Computed values

r²SCAN+U+rVV10 predicts that Fe2HfSe4 in C2/m has a mean atomic volume of 23.9 Å³/atom. r²SCAN+rVV10 predicts that HfS<sub>5</sub>Zn<sub>3</sub> in Pm, no. 6 has a mean atomic volume of 20.5 Å³/atom. r²SCAN gives Al<sub>2</sub>Mn<sub>2</sub>Si<sub>2</sub>Sn<sub>3</sub> in Immm, no. 71 a mean atomic volume of 17.1 Å³/atom. r²SCAN+rVV10 gives indium sulphide (In<sub>2</sub>S<sub>3</sub>) in Cc, no. 9 (no spin) a mean atomic volume of 26.0 Å³/atom. In experiments on In2S3 (R-3c), the volume is 21.83 Å³/atom (diffraction). r²SCAN predicts that O<sub>3</sub>SrZn<sub>2</sub> in Immm, no. 71 has a mean atomic volume of 12.3 Å³/atom. r²SCAN gives AgGeSn<sub>2</sub>Ta<sub>2</sub>TiZn in Cm, no. 8 a mean atomic volume of 19.1 Å³/atom. r²SCAN predicts that ScGa2N3 in Imm2 has a mean atomic volume of 11.7 Å³/atom. r²SCAN+rVV10 gives F<sub>4</sub>GaH in P2<sub>1</sub>/m, no. 11 a mean atomic volume of 11.2 Å³/atom.